Calculated properties

PBE+U run on Sr4MoMn3O12 (space group P4/mmm) finished: lattice constant a = 5.616 Å, lattice constant c = 7.814 Å
r2SCAN run on monoclinic SnWO5 (space group Cc), at 6 GPa finished: lattice constant a = 12.88 Å, lattice constant b = 4.768 Å, lattice constant c = 5.454 Å, density = 7.897 g/cm³, shortest distance from Sn to its first shell of neighbours = 1.934 Å, change in volume = -4.544 %
PBE run on orthorhombic Ca2ZnO3 (space group Immm), +3.6% biaxial strain in the (001) plane finished: lattice constant a = 3.412 Å, lattice constant b = 4.931 Å, lattice constant c = 9.617 Å, density = 3.972 g/cm³, mean distance to the nearest neighbour = 2.297 Å, shortest distance from O to its first shell of neighbours = 2.262 Å
rev-vdW-DF2 run on hexagonal GeSb4Te7 finished: lattice constant a = 4.304 Å, lattice constant c = 23.65 Å, density = 6.359 g/cm³, mean distance to the nearest neighbour = 3.033 Å; vs lab value: a = 4.21, c = 23.65 Å (hexagonal), density = 6.503 g/cm³ (trigonal, calculated from lattice parameters)
PBE run on orthorhombic Ag3Cu3Bi2 (space group Pmm2), +1.5% biaxial strain in the (001) plane finished: lattice constant a = 4.529 Å, lattice constant b = 5.892 Å, lattice constant c = 5.749 Å, density = 10.09 g/cm³, mean distance to the nearest neighbour = 2.746 Å, shortest distance from Ag to its first shell of neighbours = 2.731 Å
r2SCAN run on tetragonal Ba2ZrTiO6 (space group P4/mmm), +2% biaxial strain in the (110) plane finished: lattice constant a = 5.810 Å, lattice constant c = 4.209 Å, density = 5.961 g/cm³, mean distance to the nearest neighbour = 2.202 Å, shortest distance from Ti to its first shell of neighbours = 1.952 Å, longest distance from Ti to its first shell of neighbours = 2.105 Å
PBE run on Ag2CuGe (space group P3m1), at 5 GPa finished: lattice constant a = 2.879 Å, lattice constant c = 8.790 Å, density = 9.264 g/cm³, mean distance to the nearest neighbour = 2.672 Å
PBE+U run on cubic Ba2NiVO6 (space group Fm-3m) finished: lattice constant a = 8.033 Å
r2SCAN run on Ta2VTiSi4 (space group Pmm2) finished: lattice constant a = 3.060 Å, lattice constant b = 8.025 Å, lattice constant c = 4.851 Å, density = 7.987 g/cm³, mean distance to the nearest neighbour = 2.585 Å, shortest distance from V to its first shell of neighbours = 2.547 Å
PBE run on orthorhombic Ba3Ti2SnO9 (space group Amm2), +1.6% uniaxial strain along [001] finished: lattice constant a = 4.059 Å, lattice constant b = 17.32 Å, lattice constant c = 5.861 Å, density = 6.210 g/cm³, mean distance to the nearest neighbour = 2.144 Å, shortest distance from Ti to its first shell of neighbours = 1.895 Å
PBE+D3(BJ) run on rhombohedral Li2PNbS6 (space group R3) finished: lattice constant a = 6.140 Å, lattice constant c = 17.88 Å, density = 2.816 g/cm³, mean distance to the nearest neighbour = 2.173 Å, shortest distance from Li to its first shell of neighbours = 2.394 Å, longest distance from Li to its first shell of neighbours = 2.427 Å
PBEsol run on SnGePCl, atomically thin sheet finished: lattice constant a = 3.879 Å, lattice constant b = 4.720 Å, mean distance to the nearest neighbour = 2.495 Å, height between the outermost atoms = 8.286 Å, shortest distance from Ge to its first shell of neighbours = 2.433 Å, longest distance from Ge to its first shell of neighbours = 2.543 Å
PBEsol run on alpha-Ta2C, +1% biaxial strain in the (0001) plane finished: lattice constant a = 3.129 Å, lattice constant c = 4.896 Å, density = 14.96 g/cm³, mean distance to the nearest neighbour = 2.189 Å, shortest distance from Ta to its first shell of neighbours = 2.189 Å, longest distance from Ta to its first shell of neighbours = 2.189 Å; vs lab value: unstrained Ta2C (CdI2 type (C6), P-3m1): a = 3.1, c = 4.94 Å; unstrained Ta2C (P-3m1): density = 15.1 g/cm³ (298 K)
PBE run on trigonal NaFe2O3 (space group P-3m1), +1.5% uniaxial strain along [1-100] (remark: not the ground state) finished: lattice constant a = 3.099 Å, lattice constant c = 7.866 Å, density = 4.685 g/cm³, mean distance to the nearest neighbour = 2.133 Å, shortest distance from Na to its first shell of neighbours = 2.401 Å, longest distance from Na to its first shell of neighbours = 2.417 Å; vs lab value: unstrained NaFe2O3 (P-3m1): a = 3.047, c = 7.778 Å (diffraction)
PBEsol run on tetragonal La5Si3 (space group I4/mcm) finished: lattice constant a = 7.928 Å, lattice constant c = 13.57 Å, density = 6.062 g/cm³, mean distance to the nearest neighbour = 2.974 Å, shortest distance from La to its first shell of neighbours = 3.081 Å, longest distance from La to its first shell of neighbours = 3.542 Å; vs lab value: a = 7.95 Å, density = 5.828 g/cm³ (X-ray)
PBEsol run on orthorhombic InBi (space group Immm), -1% uniaxial strain along [100] finished: lattice constant a = 3.236 Å, lattice constant b = 5.743 Å, lattice constant c = 6.208 Å, density = 9.321 g/cm³, mean distance to the nearest neighbour = 3.104 Å, shortest distance from In to its first shell of neighbours = 3.104 Å